crystal, symmetry, case, method, remark, ionisation energy [eV], experimental value
MgZn3O4, R3m, "(11-20) surface, 6.5 Å film", LDA, -, 6.13, -
BaSrCuO3, Imm2, "(010) surface, 8.1 Å film", PBEsol, -, 3.39, -
rhombohedral ordered In0.6Ga0.4As0.2Sb0.8, R3m, "(11-20) face, 4.5 Å thin film", PBE, -, 4.88, -
orthorhombic SrCu2O3, Pmmn, "(100) face, 7.9 Å thin film", AM05, -, 4.03, -
hexagonal BP, P63/mmc, "two-dimensional structure, 3-layer stack", vdW-DF-cx, -, 5.25, -
TiGe2O6, C2, "(001) surface, 5.9 Å film", PBE+U, -, 7.69, -
trigonal ordered Cd0.5Zn0.5S, P3m1, "(11-20) face, 4.0 Å thin film", AM05, -, 6.31, -
MoSTe, P3m1, "sheet, 1 layer", r²SCAN+rVV10, doubtful, 6.13, -
rhombohedral Bi2Se3, R-3m, "sheet, 2 layers", PBE, -, 5.57, -
triclinic RuP4, -, "(001) face, 18.6 Å thin film", PBE, -, 5.04, -
alpha-quartz GeO2, P3221, "(0001) surface, 7.6 Å film", r²SCAN, -, 8.65, -
tetragonal ZrSiO4, I41/amd, "(110) face, 9.4 Å thin film", r²SCAN, -, 8.14, -
GeSc2Te4, I-4m2, "(100) surface, 8.9 Å film", PBEsol, -, 4.82, -
pseudobrookite MgTi2O5, -, "(001) face, 5.0 Å thin film", r²SCAN, -, 6.23, -
orthorhombic AlBN2, Pmc21, "(010) face, 10.0 Å thin film", PBEsol, -, 5.31, -
SnGeH, -, sheet, PBE, -, 4.67, -
zinc-blende ZnTe, -, "(110) face, 15.0 Å thin film", PW91, -, 5.15, ionisation energy = 5.76 eV ((110) face)
In3PAsSb, -, "film, in (100) orientation,, ~9 Å slab cut parallel to {100} of the tetragonal parent structure, with Bi occupying the outermost As sites", revPBE, -, 4.14, -
orthorhombic BaBiO2Cl, Cmcm, "(100) face, 5.8 Å thin film", LDA, -, 6.45, -
monoclinic W2MoS5Se, Cm, "two-dimensional structure, 2-layer stack", HSEsol, doubtful, 5.97, -
trigonal ZnI2O6, P3, "two-dimensional structure, 1-layer", PBEsol+D3, doubtful, 5.27, -
InGaZnO4, R3m, "(11-20) surface, 8.4 Å film", PBEsol, -, 6.20, -
ScBiSb2Te6, -, "V_Te^0 defect (site 2 of 6) in a sheet, cell size N_atoms = 20", PBEsol, doubtful, 4.93, -
ferroelectric NaNO2, -, "(010) face, 10.8 Å thin film", r²SCAN, -, 6.60, -
hexagonal ordered InSe0.5S0.5, P63mc, "two-dimensional structure, 3-layer stack", PBEsol+D3(BJ), doubtful, 5.97, -
SrCd2Sb2, -, "film, in (11-20) orientation,, slab thickness of about 9 Å", WC, -, 3.96, -
matlockite-type BaFCl, P4/nmm, "(100) surface, 6.6 Å film", HSE06@PBE, -, 7.02, -
monoclinic ordered PbSn2Se1.5Te1.5, P2/m, "(110) face, 7.6 Å thin film", PBE, -, 4.87, -
α-GeSe, -, "two-dimensional structure, 1-layer", rev-vdW-DF2, -, 4.67, "GeSe (orthorhombic (GeS-type, Pnma)): ionisation energy = 5.47 eV (photoemission)"
monoclinic PdSeO3, P21/m, "two-dimensional structure, 2-layer stack", HSE06@PBE, -, 6.30, -
chalcopyrite CuGaSe2, -, "(110) face, 4.0 Å thin film", PBEsol, -, 5.61, -
rhombohedral ordered ZnS0.5Se0.5, R3m, "(11-20) face, 7.9 Å thin film", PBE, -, 5.90, -